silver chromium disulfide in R3m, uniaxial strain ∥ [0001]: +2%
functional: PBE+U
net spin moment: 0.75 Bohr magnetons per atom

InAlO3 in R32, on the lattice of InGaO3
functional: GGA-PBE
lowest optical-branch frequency at the BZ center (negative for an imaginary mode): 130.7 1/cm
ε∞ (isotropic average): 4.406
directionally averaged long-wavelength refractive index: 2.099
birefringence n∥ − n⊥ relative to the optic axis: -0.078

Pb2NiV2O8 in P21/m
functional: PBE+U
a-axis length: 7.530 angstrom
b lattice parameter: 6.470 angstrom
cell parameter along the c axis: 8.964 angstrom
interaxial angle β in the conventional cell: 112.4 °

Si6Ge3CSn2 in P1, +1% equibiaxial strain in (010)
functional: PET-MAD-S 1.6 (machine-learned potential)
atomic volume: 21.0 A^3/atom

ordered Hf0.5Zr0.5 in P-6m2
functional: revPBE
atomic volume: 23.4 A^3/atom

cadmium hafnate in R3c
functional: r²SCAN
atomic volume: 12.8 A^3/atom

Hg2B2O5 in P-1, lattice fixed to that of Cd2B2O5
functional: mBJ
calculated smallest valence-to-conduction band gap at the same k-point: 3.397 eV

ordered HgS0.75Te0.25 in Cm
functional: GGA-PBE
lowest optical-branch frequency at the BZ center (negative for an imaginary mode): 15.74 1/cm

ordered Sn0.0625Si0.4375Ge0.5 in P-4m2, shear strain of +1.5% between the [001] and [100] directions
functional: B3LYP
calculated smallest valence-to-conduction band gap at the same k-point: 1.457 eV

W2MoSi6 in C2/m
functional: GGA-PBEsol
atomic volume: 13.4 A^3/atom

ordered W0.5Mo0.5O3 in P21/m
functional: WC
directional harmonic mean hole mass ⟨1/mh*⟩⁻¹: 1.716 m0

fcc platinum
functional: GGA-PBE
atomic volume: 15.6 A^3/atom
measured: volume 15.09 Å³/atom (diffraction)